Measurements on SnB2O3F2 (P31m) find a = 4.507 Å (single crystal, single-crystal X-ray diffraction). According to rVV10, SnB2O3F2 (space group No. 157) has a lattice parameter a of 4.547 angstrom, a length of lattice vector c of 4.741 angstrom, a density of 4.426 g/cm^3, a ⟨d_NN⟩ of 1.574 angstrom and an average interlayer distance d of 4.741 angstrom. According to DFT-r2SCAN, the Na_Mo defect in MgMoN2 (space group No. 194) (substitution level 1/8) has a lattice parameter a of 2.944 angstrom, a length of lattice vector c of 10.45 angstrom, a mean dopant-site bond length (CN = 6) of 2.231 angstrom and a volume change per atom of 1.685 %. According to DFT-r2SCAN, the Hg_Ga defect (site 1 of 5) in InGa5P2As4 (space group No. 25) (substitution level 1/10) has a lattice parameter a of 4.022 angstrom, a lattice parameter b of 4.021 angstrom, a length of lattice vector c of 17.16 angstrom, a mean dopant-site bond length (CN = 4) of 2.529 angstrom and a volume change per atom of 1.605 %. According to DFT-r2SCAN, the Cu_Cd defect in AgCd2GaS4 (space group No. 31) (substitution level 1/8) has a lattice parameter a of 8.126 angstrom, a lattice parameter b of 6.832 angstrom, a length of lattice vector c of 6.605 angstrom, a mean dopant-site bond length (CN = 4) of 2.316 angstrom and a volume change per atom of -2.347 %. At the DFT-r2SCAN level, the In_Pd defect (10-fold site) in Hf2VPd2Ni2As4 (space group No. 6) (substitution level 1/6) shows a lattice parameter a of 6.440 angstrom, a lattice parameter b of 3.853 angstrom, a length of lattice vector c of 7.384 angstrom, a mean dopant-site bond length (CN = 10) of 2.933 angstrom and a volume change per atom of 2.367 %. At the DFT-r2SCAN level, the Mg_Cu defect in Cu2ZnGeS3Te (space group No. 8) (substitution level 1/8) shows a lattice parameter a of 7.824 angstrom, a lattice parameter b of 7.774 angstrom, a length of lattice vector c of 6.749 angstrom, a mean dopant-site bond length (CN = 4) of 2.515 angstrom and a volume change per atom of 2.714 %. According to DFT-r2SCAN, Zr substituting for Hg in β-HgS (space group F-43m) (25% Zr) has a lattice parameter a of 6.054 angstrom and a mean dopant-site bond length (CN = 4) of 2.440 angstrom. According to DFT-HSE06, MgZn3S3Se (space group P3m1) has a lattice parameter a of 3.925 angstrom, a length of lattice vector c of 12.84 angstrom, a density of 3.835 g/cm^3, a ⟨d_NN⟩ of 2.379 angstrom and a minimum interatomic distance of 2.351 angstrom.